Computed values

Formula; System; expt.; Functional; Atomic volume [Å^3/atom]
simple cubic Sn; at 2 gigapascals; Sn (I41/amd) at ambient pressure: volume 27.05 Å³/atom (diffraction); PET-OMat-S (machine-learned potential); 28.0